Calculated properties

Crystal  Symmetry  System  Method  V/N [A^3/atom]  experiment
Cs2MnF5  P4/mmm  -  HISS  22.0  -
B19 TiPt  Pmma  +4.5% uniaxial strain along [001]  DFT (PBEsol)  15.4  unstrained TiPt (Pm-3m): volume = 16.26 Å³/atom (diffraction)